hcp wolfram / GGA-PBE (remark: without LO-TO splitting) / highest phonon wavenumber at q = 0 (without LO–TO splitting) 211 cm^-1
WC (P63mc), -1% biaxial strain in the (0001) plane / TPSS / density of states N(E) averaged over approximately EF ± 0.2 eV 0.416 states/eV per atom
InGa2As3 (Cm), +1.5% shear strain between [100] and [010] / GGA-PBE / strain energy per atom 0.490 meV per atom / tangential stress 0.422 GPa
ordered W0.5Mo0.5O3 (P4/nmm, tetragonal), +1% biaxial strain in the (110) plane / GGA-PBE / atomic volume 15 A^3/atom
bismuth iron oxide (BiFeO3) (R3m, rhombohedral), at 12 GPa / r²SCAN / density of states N(E) averaged over approximately EF ± 0.2 eV 0.398 states/eV per atom / DOS spin polarization near EF -53.28 % / largest local magnetic moment (spin contribution) 3.243 Bohr magnetons [experiment: BiFeO3 (R3c): ordered moment 3.9 μB (for Fe, give or take 0.2, including the spin that spreads onto neighbouring oxygen, at 5 K, by inelastic neutron scattering, on a single crystal)]
YScIn2N4 (Cm) / GGA-PBE / electron band mass 0.14 m0
Sr2ZrRuO6 (I4/m), +1% uniaxial strain along [001] / GGA-PBE / atomic volume 13 A^3/atom
Ba3B2As4 (P212121, orthorhombic), at 6 GPa / HSE06@PBE / calculated band gap 1.0 eV
vanadium(IV) selenide (VSe2), sheet, +0.8% biaxial strain in its plane / GGA-PBEsol (remark: not the ground state; doubtful) / density of states N(E) averaged over approximately EF ± 0.2 eV 0.700 states/eV per atom / largest local magnetic moment (spin contribution) 0.291 Bohr magnetons
Ba2ZrSnO6 (P4/mmm, tetragonal), P4/mmm order with 67% unlike pairs / GGA-PBEsol / density 6.735 g/cm^3 / mean nearest-neighbour (NN) spacing 2.242 Å
Li16Sb2N8O (R-3, rhombohedral) / PW91 / direction-averaged hole mass mh (harmonic mean) 0.833 m0
YSc2N3 (Immm, orthorhombic) / PBE0 / calculated minimum direct energy gap 2.307 eV
γ-P3N5 (Imm2), -3.6% biaxial strain in the (001) plane / DFT-LDA / atomic volume 9 A^3/atom [experiment: unstrained P3N5 (Imm2): volume 9.25 Å³/atom (diffraction)]
CsCl-type rubidium iodide / RPBE / atomic volume 51 A^3/atom [experiment: RbI (Fm-3m): volume 49.21 Å³/atom (diffraction)]
Tl3FeF6 (Fm-3m, cubic) / PBE+U / enthalpy of formation -2.3 eV/atom
lithium gallium disulfide (LiGaS2) (R3m, rhombohedral) / GGA-PBE / elastic constant C44 7.00 GPa / G_VRH 14.63 GPa / Young's modulus E in the Hill approximation 40.30 GPa / Poisson's ratio from the Hill-averaged bulk and shear moduli 0.377 / longitudinal sound speed in the polycrystalline material 4.833 km/s / transverse sound velocity vt of the polycrystalline aggregate 2.147 km/s
Zr2Al (I4/mcm, tetragonal), +1.6% biaxial strain in the (001) plane, other dimensions held / GGA-PBE / density of states N(E) averaged over approximately EF ± 0.2 eV 1.131 states/eV per atom
ordered SrTi0.5Hf0.5O3 (P4/mmm, tetragonal), at 1.5 GPa / GGA-PBE / atomic volume 13 A^3/atom
ordered Mg0.5Zn0.5O (Cm, monoclinic), +4.5% uniaxial strain along [001] / HSE06@PBE / calculated minimum direct energy gap 3.467 eV [experiment: Mg0.5Zn0.5O (alloy, P63mc): band gap 4.5 eV (film)]
WHfS2Te2 (P-6m2, hexagonal), -0.5% biaxial strain in the (0001) plane / DFT-LDA / calculated band gap 0.0 eV
BAlP2 (P-4m2, tetragonal) / MACE-MPA-0+D3(BJ) (machine-learned potential) / bulk elastic modulus 84 GPa
ordered Ba0.5Sr0.5Ga2Te4 (C2, monoclinic), +1.5% uniaxial strain along [001] / HSE06@PBE / calculated minimum direct energy gap 1.266 eV
α-caesium lead triiodide / HSE06@PBE / calculated band gap 1.7 eV
cubic SrTiO3 (Pm-3m), -1% biaxial strain in the (111) plane / GGA-PBEsol / strain energy per atom 3.032 meV per atom / mean in-plane normal stress in the tension-positive convention -3.856 GPa
TiNbCu4 (F-43m, cubic) / GGA-PBE / density of states N(E) averaged over approximately EF ± 0.2 eV 1.597 states/eV per atom
Sb2SeTe2, sheet, +1.5% uniaxial strain along a shortest lattice vector / WC / direction-averaged hole mass mh (harmonic mean) 0.488 m0
AgZn2GaO4 (P2/m, monoclinic), -1.2% uniaxial strain along [001] / GGA-PBEsol / direction-averaged hole mass mh (harmonic mean) 0.597 m0 / strain energy per atom 0.533 meV per atom / uniaxial stress σ (positive in tension) -1.203 GPa
LaSi2TaO8 (I-4m2) / MACE-MPA-0 (machine-learned potential) / frequency of the lowest Γ-point optical mode (negative values denote imaginary frequencies) 110.4 cm^-1
monoclinic hafnium(IV) oxide (P21/c, monoclinic) / DFT-LDA / frequency of the lowest Γ-point optical mode (negative values denote imaginary frequencies) 125.7 cm^-1 / average ε∞ 4.920 / static refractive index n(0) averaged over directions 2.218 [experiment: HfO2 (monoclinic, P21/c): refractive index 1.88 (film, at 630 nm, sputtered 120 min, 410 nm thick, spectrophotometry); HfO2 (phase not stated): electronic permittivity 4 (from refractive index squared)]
Cr3TaCN3 (P3m1, trigonal) / DFT-LDA / density of states N(E) averaged over approximately EF ± 0.2 eV 0.417 states/eV per atom
NaCl-type sodium hydride / GW (G0W0@PBEsol) / calculated band gap 5.9 eV
germanium(IV) oxide (GeO2) (Cc, monoclinic) / GGA-PBE / atomic volume 17 A^3/atom [experiment: GeO2 (P42/mnm): volume 9.26 Å³/atom (diffraction)]